Computed values

WS3 (tungsten trisulfide) [Pm-3m], +1% uniaxial strain parallel to [111]; PBEsol (remark: doubtful: the k-mesh, or the interpolation on it, may be too coarse); atomic volume 25.1 Å³ per atom
Au6 Cd1 In1 Sc8 [C2/m]; PET-OMAD-S (machine-learned potential); atomic volume 19.4 Å³ per atom
P1 Sb1 Ti2 [P63/mmc], -2% uniaxial strain parallel to [11-20]; PBEsol; atomic volume 17.3 Å³ per atom
Hg2Zn3Se3Te2 [R3m]; PBEsol; atomic volume 27.1 Å³ per atom
Ba1 Cu1 O1 S1 [Pmmm]; HSE06; atomic volume 20.2 Å³ per atom
L12 Pd3Sn [Pm-3m]; PET-OMat-S (machine-learned potential); atomic volume 16.5 Å³ per atom [measured: volume = 15.61 Å³/atom (diffraction)]
Ge1 Mn4 Nb2 Si1 [P4/mmm]; HSE06; atomic volume 12.8 Å³ per atom
Mg2PbO4 [C2/m]; MACE-MPA-0+D3(BJ) (machine-learned potential); atomic volume 12.2 Å³ per atom
Ni1 O6 Sc2 V1 [P21/c]; MACE-MPA-0 (machine-learned potential); atomic volume 10.5 Å³ per atom
Hf2 Mn3 Ni1 [R-3m]; PBEsol; atomic volume 13.4 Å³ per atom
Cu1 Mg1 Se4 Zn2 [I-42m], -2% uniaxial strain parallel to [100]; PBEsol; atomic volume 22.6 Å³ per atom
Al2 Ga1 N4 Sc1 [I-4m2]; HSE06; atomic volume 9.4 Å³ per atom
Ge1 Ir2 Ti1 [Fm-3m]; PET-OMat-S (machine-learned potential); atomic volume 15.0 Å³ per atom
Cd1 S4 Zn1 [P21/c]; PBEsol; atomic volume 18.8 Å³ per atom
Al3 La2 Zn5 [P-4m2]; r2SCAN+SOC; atomic volume 19.9 Å³ per atom
Cd5 Hg2 Se7 [R3m]; PBEsol; atomic volume 28.5 Å³ per atom
Ta4AlW5 [P4/mmm]; r2SCAN; atomic volume 16.5 Å³ per atom
C7H4Cl2Se [P21/m]; HSE06+D3(BJ); atomic volume 13.5 Å³ per atom
SOI2 [P21/c], at 1 GPa; MACE-MPA-0+D3(BJ) (machine-learned potential); atomic volume 29.0 Å³ per atom
Hg4 Se3 Te1 [R3m]; Stillinger-Weber (force field); atomic volume 29.5 Å³ per atom
C2 Cl4 N3 P1 [Cmcm], under an applied pressure of 4 GPa; PET-MAD-S 1.6+D3(BJ) (machine-learned potential); atomic volume 16.2 Å³ per atom
GeSi2 [P-3m1]; Tersoff (force field); atomic volume 20.9 Å³ per atom
F8 I1 O2 Sb1 [P21/c]; HSE06+D3(BJ); atomic volume 14.3 Å³ per atom [measured: volume = 14.60 Å³/atom (diffraction)]
Ga3 Gd1 Pd2 [P6/mmm]; HSE06; atomic volume 17.6 Å³ per atom
Li3AgLu4Te8 [P-3m1]; PBEsol; atomic volume 26.4 Å³ per atom
Ag1 As4 Au1 Li2 [P1]; r2SCAN; atomic volume 20.5 Å³ per atom
hexagonal close-packed tantalum; EAM (force field); atomic volume 18.4 Å³ per atom [measured: Ta (P-421m): volume = 18.44 Å³/atom (295 K, diffraction)]
P2 Pt8 Sb1 [C2/m]; PBEsol; atomic volume 15.8 Å³ per atom
Au1 Hf1 Zn4 [P6/mmm], -1.6% uniaxial strain parallel to [0001]; MACE-MPA-0 (machine-learned potential); atomic volume 16.1 Å³ per atom
Ag1 Se3 Sn2 [Immm], (001)-plane biaxial strain: -2%; PBEsol; atomic volume 23.2 Å³ per atom
RbTlHg2Sb2 [P-3m1]; r2SCAN; atomic volume 34.8 Å³ per atom
Ge9 Pb1 [I-4m2]; r2SCAN; atomic volume 24.5 Å³ per atom